DFT results

1. rhombohedral VHf2S6 (R-3): r2SCAN+rVV10 (remark: doubtful) DOS within ~0.2 eV of E_F 0.357 states/eV per atom
2. tetragonal Ni2ZrAs2 (I4/mmm): DFT-r2SCAN cell volume per atom 15 Å³ per atom
3. triclinic C6H6N2O2Te (P-1): rVV10 (remark: without LO-TO splitting) ω_max(Γ) 3337 cm^-1
4. orthorhombic SbNO (I212121): DFT (LDA) (remark: doubtful: it relaxed to a cell whose proportions differ from the given one's by over 8%) harmonic mean of the directional hole effective masses 2.404 m₀
5. monoclinic Al3Ga4As7 (C2), C2 order with 62% unlike pairs: DFT (LDA) cell volume per atom 23 Å³ per atom
6. tetragonal HfAg3NaS4 (P-42m): TPSSh (remark: doubtful: it includes the strain energy of another functional's geometry) energy relative to the ordered P-43m structure 143.3 meV/atom
7. rhombohedral Bi2Au3La3AsH3 (R3): PET-MAD-S 1.6 (machine-learned potential) cell volume per atom 21 Å³ per atom
8. hexagonal Sn2Sc6As (P-62m): DFT-r2SCAN cell volume per atom 22 Å³ per atom
9. triclinic C8H12S4 (P-1), at 4.5 GPa: r2SCAN+D4 harmonic mean of the directional hole effective masses 1.992 m₀
10. hexagonal InSb (P-6m2): DFT-PBEsol cell volume per atom 26 Å³ per atom; vs experiment: InSb (F-43m): volume = 34.12 Å³/atom (diffraction)
11. orthorhombic NaGe6 (Cmcm): DFT-HSE06 calculated band gap E_g 0.0 eV
12. monoclinic C3F5AuClN (P21/m): HSE06+D3 cell volume per atom 17 Å³ per atom